1. Tl2SeI4 (I4/mmm, #139), (101) facet, 11.7 Å film: HSE06 calculated Eg (direct) 2.248 eV
2. ordered Hf0.25Zr0.75S2 (R-3m, #166): HSE06+D3 calculated Eg (direct) 1.744 eV
3. CaMgS2 (Cmcm, #63), (001) facet, 8.2 Å film: SG4 calculated Eg (direct) 3.173 eV
4. IrPTe (P213), (001) surface, 6.0 Å film: HSE06 calculated Eg (direct) 0.969 eV
5. BaI2O6 (C2/c, #15), (110) facet, 12.3 Å film: r2SCAN calculated Eg (direct) 4.221 eV
6. NaTaN2 (I-42d, #122): HISS calculated Eg (direct) 4.351 eV
7. YCuOSe (P4/nmm, #129), (100) facet, 9.6 Å film: r2SCAN calculated Eg (direct) 1.199 eV; vs experiment: bulk YCuOSe (P4/nmm): optical gap = 2.58 eV (polycrystal, bulk)
8. Ca3VN3 (Cmcm), (001) surface, 12.5 Å film: HISS calculated Eg (direct) 1.376 eV
9. Cs2Ga2As2O (C2/m, #12), (110) facet, 7.6 Å film: r2SCAN+D4 calculated Eg (direct) 1.746 eV
10. Sn3PtS8 (P2/m), sheet, 2 layers: revTPSS calculated Eg (direct) 1.834 eV
11. Ga2SeTe2 (Cc, #9), (010) facet, 7.0 Å film: HSE06 calculated Eg (direct) 1.483 eV; vs experiment: bulk Ga2SeTe2 (defect zincblende with ordered vacancy planes, F-43m): band gap = 1.22 eV (optical transmission and reflectance)
12. 1T-hafnium disulfide (P-3m1, #164), 2D form, 3 layers: r2SCAN+D3(BJ) calculated Eg (direct) 2.310 eV